At the vdW-DF-C09 level, a (11-20)-oriented surface of Nb2CN (P3m1, No. 156) (film thickness 6.6 Å) (remark: doubtful: it includes the strain energy of another functional's geometry) shows a surface energy of 1.9 J/m². According to PBEsol, a (111)-oriented surface of Cu (film thickness 10.3 Å) has a mean distance to the nearest neighbour of 2.512 Å, a distance between the film's outermost nuclei of 8.201 Å and a shortest distance between two atoms of 2.511 Å. At the WC level, a (110) film of TlI (about 15 Å thick, with In for the outermost Tl) shows an ionization energy of 5.0 eV. According to r2SCAN, Ga substituting for C in Ge5C (I-4m2) (1 in 5) has a lattice constant a of 3.807 Å, a lattice constant c of 16.19 Å, a mean distance from the doped site to its 4 nearest neighbours of 2.519 Å and a change in volume per atom of 3.593 %. At the PBEsol level, Zn2SnGeO6 (C2/m, No. 12) shows an electron effective mass of 0.22 electron masses. According to r2SCAN+D3(BJ), a freestanding sheet of 3R-GaSe (3 monolayers) has an electron effective mass of 0.15 electron masses. At the PBEsol level, neutral cadmium on the zinc site (CdZn) in CdZnS2 (P-4m2, No. 115) (32 atoms per supercell, pure elements as reference) shows a formation energy of 0.4 eV. According to r2SCAN, a (001)-oriented surface of RuCo5 (P2/m, No. 10) (film thickness 12.4 Å) has a magnetic moment of 1.7 μB per atom. According to PBEsol, aluminum incorporated on the silicon sublattice (AlSi) in NbSiC2 (R3m, No. 160) (1-in-7 replacement) has a lattice constant a of 3.211 Å, a lattice constant c of 16.47 Å, a mean distance from the doped site to its 4 nearest neighbours of 2.051 Å and a change in volume per atom of 1.026 %. At the PBEsol level, a freestanding sheet of BiSb3Se2Te4 shows an ionization energy of 5.1 eV. At the PBEsol level, a (001)-oriented surface of RuNiGe2 (P21, No. 4) (film thickness 14.2 Å) shows a density of states within about 0.2 eV of the Fermi level of 0.536 states/eV per atom. According to r2SCAN, lead incorporated on the tin sublattice (PbSn) in Si2GeSn (P-6m2, No. 187) (1-in-8 replacement) has a substitution energy of 0.6 eV. At the r2SCAN level, a (100)-oriented surface of Pb4S2SeTe (C2/m, No. 12) (film thickness 14.1 Å) shows an electron affinity of 4.1 eV. At the PBE level, the (10-11) surface of Ge2Sn (P-3m1) (3.5 Å film, hydrogen-capped) shows a distance between the film's outermost nuclei other than H of 0.935 Å and a shortest distance between two atoms other than H of 2.484 Å. According to GFN1-xTB (tight binding), NbSSe (P-3m1, No. 164) (remark: doubtful: it relaxed to a cell whose proportions differ from the given one's by over 8%) has a density of states within about 0.4 eV of the Fermi level of 1.031 states/eV per atom. In experiments on ZrTiO4 (alloy, Pbcn), the band gap is 3.65 eV (diffuse reflectance at room temperature). According to GW (G₀W₀@PBE), ZrTiO4 (Pc, No. 7) has a theoretical band gap of 4.6 eV.